Computed values

According to DFT (PBEsol), Al3PAs2 (space group I-4m2) has a volume of 22.1 Å3/atom.
At the DFT (PBEsol) level, CuO (space group #131) shows a volume of 10.7 Å3/atom. In experiments on CuO (C2/c), the volume is 10.13 Å³/atom (diffraction).
At the DFT (PBE) level, C5Hf2NbTaTi (space group #44) shows a volume of 11.5 Å3/atom.
According to DFT (r2SCAN), Lu (space group P63/mmc) has a volume of 29.2 Å3/atom. Measurements on Lu (P63/mmc) find a volume of 29.50 Å³/atom (diffraction).